Crystal  Symmetry  experiment  Method  Remark  Heat of formation [eV per atom]
Au2Sn3  R-3c  -  TM  doubtful: it includes the strain energy of another functional's geometry  -0.09
Fr3KBr4  Cmmm  -  LAK  -  -2.04
V5Si  Cmmm  -  HSE06  doubtful: it includes the strain energy of another functional's geometry  -0.36
RbO2F2  C2/m  -  r²SCAN  doubtful: it includes the strain energy of another functional's geometry  -1.03
Zr2Nb2CN3  R3m  -  PBEsol  -  -1.39
Ba2CaRuO6  I4/m  -  r²SCAN  not the ground state  -2.47
Ti4Nb4Mo4CoCu3  P-43m  -  HSE06  doubtful: it includes the strain energy of another functional's geometry  -0.03
ScNb2O6  P21/c  -  PBEsol  -  -2.94
RuRhCr2P4  Pm  -  r²SCAN  not the ground state; doubtful: it relaxed to a cell whose proportions differ from the given one's by over 8%  -0.61
ordered AlP0.4As0.6  Imm2  -  mBEEF  doubtful: it includes the strain energy of another functional's geometry  -0.71
Ti2Au  I4/mmm  -  r2SCAN-L  -  -0.31
ordered Cd0.2Hg0.8S0.2Se0.8  Imm2  -  r2SCAN+D3(BJ)+SOC  doubtful: it includes the strain energy of another functional's geometry  -0.35
CoNi  P-6m2  -  PET-OMat-S (machine-learned potential)  -  0.00
NbCrB8  C2/m  -  AM05  -  -0.19
ordered Ta0.5Nb0.5AsSe  C2/c  -  PBEsol  -  -0.62
ordered Y3Ag2Al0.5Ga0.5  I4/mmm  -  optB88-vdW  doubtful: it includes the strain energy of another functional's geometry  -0.44
ordered In0.875Al0.125P0.5As0.5  Pm  -  revTPSS  doubtful: it includes the strain energy of another functional's geometry  -0.19
Ba2GeO2Te2  P2_1/m  -  HSE06  doubtful: it includes the strain energy of another functional's geometry  -1.83
MgHfPt2SbAs  Fdd2  -  mBEEF  doubtful: it includes the strain energy of another functional's geometry  -0.99
TaRh2  Cmmm  -  r²SCAN  -  -0.63
CaCu8As4  I4/m  -  SevenNet-0 (machine-learned potential)  -  -0.17
KSrCaBiO5  Imm2  -  PBEsol+D3(BJ)  doubtful: it includes the strain energy of another functional's geometry  -2.11
LiSr2RuO6  I4/m  -  r2SCAN+rVV10  doubtful: it includes the strain energy of another functional's geometry  -2.13
Ag3Hg2In3Te2Se6  P1  -  r2SCAN+D4  -  -0.40
Y5CuGa4  P4/mmm  -  LDA  doubtful: it includes the strain energy of another functional's geometry  -0.56
Fe5Ge3  Im-3m  -  r²SCAN  doubtful  0.16
Li2NbF6  P-31m  -  r²SCAN  -  -3.20
Rh3Ni  Pm-3m  -  LDA  doubtful: it includes the strain energy of another functional's geometry  0.09
ordered Al2Te2.5S0.5  Cm  -  r²SCAN  -  -0.66
InP  P4_2/mnm  InP (F-43m): formation enthalpy -75 kJ/mol (298 K, thermochemical tables)  OFR2  doubtful: it includes the strain energy of another functional's geometry  -0.24
Sn7C  P-43m  -  r2SCAN+rVV10  doubtful: it includes the strain energy of another functional's geometry  0.40
Ti3Au5  P4/mmm  -  MACE-MPA-0 (machine-learned potential)  -  -0.39